Computed values

- Cu2ZnSnS4 in I-4: r2SCAN formation energy from the elements -0.6 eV/atom [measured: formation enthalpy -468 kJ/mol (at 298 K, by reaction calorimetry from simple sulphides)]
- AlIn5PAs5 in Pm, no. 6: revTPSS (remark: doubtful: it includes the strain energy of another functional's geometry) formation energy from the elements -0.2 eV/atom
- tantalum niobium nitride (Ta2NbN3) in Imm2, no. 44, Imm2 ordered phase, 50% dissimilar pairs: PBE (remark: doubtful: it includes the strain energy of another functional's geometry) formation energy from the elements -1.1 eV/atom
- Ag5In4Sn intermetallic in Cm, no. 8: PET-OMat-S (machine-learned potential) (remark: doubtful: it relaxed to a cell whose proportions differ from the given one's by over 8%) formation energy from the elements 0.0 eV/atom
- ordered PtGe0.5Si0.5 in Pmc2_1, no. 26: MACE-MPA-0 (machine-learned potential) formation energy from the elements -0.6 eV/atom
- ordered Sn0.75Ge0.25Se2 in P2/m, no. 10: PBE+D3 formation energy from the elements -0.3 eV/atom
- SnGe4Si in P21: SCAN (remark: doubtful: it includes the strain energy of another functional's geometry) formation energy from the elements 0.1 eV/atom
- Ge5Sn7 in P3m1, no. 156: MACE-MPA-0 (machine-learned potential) formation energy from the elements 0.1 eV/atom
- Ba2TiZrO6 in P4/mmm: LDA (remark: doubtful: it includes the strain energy of another functional's geometry) formation energy from the elements -3.6 eV/atom
- In5As2Sb3 in I-4m2: LDA formation energy from the elements -0.1 eV/atom
- Sr2CaMoO6 in Fm-3m: r2SCAN formation energy from the elements -2.9 eV/atom
- stishovite (silicon dioxide) in P4_2/mnm, no. 136: PBEsol formation energy from the elements -2.8 eV/atom [measured: formation enthalpy -874.4 kJ/mol (stishovite, 298 K)]
- MgZnTe2 in P3m1: r2SCAN (remark: doubtful: it includes the strain energy of another functional's geometry) formation energy from the elements -0.8 eV/atom
- Ga2Al2AsSb3 in P-4m2, no. 115: PBEsol formation energy from the elements -0.1 eV/atom
- zinc-blende SiGe in F-43m: MS2 (remark: doubtful: it includes the strain energy of another functional's geometry) formation energy from the elements 0.0 eV/atom
- AgLiTaNbO6 in R3, no. 146: RPBE (remark: doubtful: it includes the strain energy of another functional's geometry) formation energy from the elements -2.1 eV/atom
- BiSbSe3 in R3m, no. 160: MACE-MPA-0+D3(BJ) (machine-learned potential) formation energy from the elements -0.4 eV/atom
- barium mercury arsenide (BaHg2As2) in I4/mmm, no. 139: LAK (remark: doubtful: it includes the strain energy of another functional's geometry) formation energy from the elements -0.1 eV/atom
- anatase-type zirconium oxide: PBE formation energy from the elements -3.5 eV/atom [measured: ZrO2 (phase not stated): formation enthalpy -258.2 kcal/mol, or -3.732 eV/atom (298 K)]
- ordered Mg0.5Zn0.5Se in R3m, no. 160: LDA (remark: doubtful: it includes the strain energy of another functional's geometry) formation energy from the elements -0.9 eV/atom
- Fe2CoPd in P2/m: LDA (remark: doubtful: it includes the strain energy of another functional's geometry) formation energy from the elements 0.2 eV/atom
- In2NP in P-4m2, no. 115: r2SCAN formation energy from the elements -0.1 eV/atom
- MnP-type NiSi in Pnma: PBE (remark: doubtful: it includes the strain energy of another functional's geometry) formation energy from the elements -0.5 eV/atom [measured: formation enthalpy -86.3 kJ/mol]
- SnSi2O6 in C222: vdW-DF2 (remark: doubtful: it includes the strain energy of another functional's geometry) formation energy from the elements -2.3 eV/atom